Calculated properties

Compound  Space group  System  Functional  Calculated E_g [eV]  experimental value
triclinic Hg2AsI2  P-1, no. 2  external pressure of 6 GPa  r2SCAN+D3(BJ)-ATM+SOC  0.9  -
hexagonal Zn3AgLa2  P-6m2, no. 187  -  GGA-PBEsol  0.0  -
Sc2Zn3Al  Cm  -  HSE06 hybrid DFT  0.0  -
hexagonal Sc4MgC2S  P-6m2, no. 187  -  HSE06 hybrid DFT  0.0  -
orthorhombic Sc2SrO4  Pnma, no. 62  -  r2SCAN meta-GGA  4.0  -
monoclinic TiCrNaS4  Cm, no. 8  external pressure of 5 GPa  GGA-PBEsol  0.1  -
trigonal Cd2MgSe3  P-3m1, no. 164  -  PBEsol+D3  0.2  -
W2CoPt  Pmm2  -  vdW-DF-cx  0.0  -
InAu2Sb  Pm  +0.75% uniaxial strain along [010]  GGA-PBEsol  0.0  -
rhombohedral Sc2GeS  R-3m, no. 166  -  SCAN  0.0  -
trigonal Al2Mg2S2Se3  P-3m1, no. 164  uniaxial strain ε = -4.5% along [1-100]  TASK  2.2  -
cubic PbRhZrLi  F-43m, no. 216  -  HSE06 hybrid DFT  1.6  -
TiAl3-type Pd3V  -  under biaxial strain of +2% in the (001) plane  HSE06 hybrid DFT  0.0  -
cubic Tl4SbBi3  P-43m, no. 215  lattice fixed to that of In4SbBi3  HSE06 hybrid DFT  0.0  -
orthorhombic ordered SnS1.5Se0.5  Ima2, no. 46  under biaxial strain of -3% in the (001) plane  HISS  1.5  -
cubic BaAsO3  Fm-3m, no. 225  -  HSE06 hybrid DFT  1.4  -
perovskite FeSrO3  -  under biaxial strain of +3% in the (110) plane  r2SCAN+rVV10  0.0  FeSrO3 (Pm-3m): band gap 0.0 eV (film, ellipsometry)
cubic Pt6Y2B  Fm-3m, no. 225  lattice fixed to that of Y2Ni6B  optB86b-vdW  0.0  -
cubic InCuPdHf  F-43m, no. 216  under biaxial strain of +4.5% in the (110) plane  HSE06 hybrid DFT  0.0  -
orthorhombic CdCaSrAsSb  Cmc2_1, no. 36  uniaxial strain ε = +2% along [100]  optB88-vdW  0.6  -
monoclinic YN2  C2/c, no. 15  lattice fixed to that of LaN2  HISS+SOC  0.0  -
Mg2Ge2PBi3  C2  -  GGA-PBEsol  0.0  -
orthorhombic ordered NbW0.5Mo4.5  Immm, no. 71  -  HSE06 hybrid DFT  0.0  -
rhombohedral Cu3La  R-3m, no. 166  lattice fixed to that of SrCu3  GGA-PBEsol  0.0  -
GaAl2N3  I4/mmm  at 5 GPa  r2SCANh  4.2  GaAl2N3 (alloy, P63mc): band gap 4.87 eV (film, optical transmittance and reflectance)
tetragonal PtS  -  +1.5% shear, axes [001] and [100]  HSE06 hybrid DFT  1.6  PtS (tetragonal, B17, P42/mmc): band gap 0.64 eV (polycrystal, thermal gap, p-type)
dehydroxylated pyrophyllite (Al2Si4O11)  P-1, no. 2  -  GW (G0W0@PBEsol)  7.2  -
tetragonal Al5CuY  P4/mmm, no. 123  -  LAK  0.0  -
trigonal PdKCsC2  P3m1, no. 156  lattice fixed to that of RbKPdC2  mBJ  2.3  -
tetragonal B2CTe  I-42d, no. 122  -  M05  1.4  -
orthorhombic Ni3V  Fmmm, no. 69  -  r2SCAN meta-GGA  0.0  -
triclinic HgAu2Cl3I  P1, no. 1  -  HSE06 hybrid DFT  2.0  -